| crystal | symmetry | system | method | volume per atom [Å³/atom] | measured |
|---|---|---|---|---|---|
| Hg3 S3 Te1 Zn1 | #160 | - | r²SCAN | 26.4 | - |
| Ti2 V1 W3 | #123 | - | MACE-MPA-0 (machine-learned potential) | 15.5 | - |
| S1 Te1 Ti1 | #187 | at 1.5 GPa | DFT-LDA | 20.1 | - |
| gamma-copper monoiodide | - | at 0.5 GPa | PET-OMAD-S (machine-learned potential) | 26.2 | CuI (F-43m) at ambient pressure: volume = 29.08 Å³/atom (diffraction) |
| Sc2Co3Ir3B4 | Cmmm | - | AM05 | 11.4 | - |
| Hf2 O1 Zr2 | #123 | - | BEEF-vdW | 18.7 | - |
| HgGeSb2 | R-3m | - | BEEF-vdW | 27.2 | - |
| LaMo2Ge2C | P4/mmm | - | r²SCAN | 17.0 | - |
| RbLiZnS2 | C2/c | +1.5% biaxial strain in the (100) plane | GGA-PBEsol | 22.1 | - |
| Ce1 Ga6 Ir2 La1 | #38 | - | SOGGA | 18.8 | - |
| LaZn2AlGe | Imm2 | - | GGA-PBEsol | 19.1 | - |
| Cu1 Ga1 N1 Sr1 | #129 | - | PET-MAD-S 1.6 (machine-learned potential) | 17.2 | - |
| Ta3 W2 | #139 | - | PET-OMat-S (machine-learned potential) | 17.3 | - |
| Hf1 N1 Sb1 Zr1 | #187 | - | r2SCAN-L | 17.2 | - |
| Hf3 Ta5 V4 | #107 | - | HSE | 17.7 | - |
| NbMo4Si | Amm2 | - | PET-OMat-S (machine-learned potential) | 15.6 | - |
| MgZn3O4 | P3m1 | - | rigid-ion Morse (force field) | 11.7 | - |
| Cd3 S1 Te3 Zn1 | #8 | - | GGA-PBEsol | 29.9 | - |
| MoWGe2Si2 | C2/m | - | r²SCAN | 14.2 | - |
| Au1 Sn1 | #166 | - | r²SCAN | 23.0 | Au1 Sn1 (P63/mmc): volume = 22.35 Å³/atom (diffraction) |
| Al2 As2 Ga1 Sb1 | #6 | - | GGA-PBEsol | 24.7 | - |
| Cu1 Mg1 Ru1 Zr1 | #99 | - | TM | 16.3 | - |
| La4 Ni3 Pt1 Zn2 | #8 | - | r²SCAN | 21.0 | - |
| VCu | P21/m | - | r²SCAN | 12.3 | - |